| Crystal | Space group | Case | Method | Result | measured |
|---|---|---|---|---|---|
| Mg₃N₂ | R3̄c, #167 | at 16 GPa | r2SCAN | mean atomic volume 11 Å³/atom | - |
| Cu₂GeLa₂Si | P4mm, #99 | - | optB88-vdW | mean atomic volume 22 Å³/atom | - |
| α-Ti | - | -0.5% uniaxial strain along [11-20] | HSE06 | calculated band gap Eg 0.0 eV | unstrained Ti (P63/mmc): band gap = 0 eV (a metal, no gap) |
| BeCuGaS₃ | Cm, #8 | on the lattice of BeCuGaSe3 | PBEsol | lowest zone-centre optic mode frequency (negative when imaginary) 72.68 cm-1 | - |